Simulation summary

crystal, space group, experimental value, theory, volume per atom [Å³ per atom]
Pd14PtV, P4/mmm, -, r2SCAN meta-GGA, 14.9
H6NO2P, Cmme, volume 8.51 Å³/atom (diffraction), r2SCAN+rVV10, 8.1
Ag2BaSi2, I4/mmm, -, r2SCAN meta-GGA, 21.8
NiSiSe, Pca21, -, r2SCAN meta-GGA, 15.4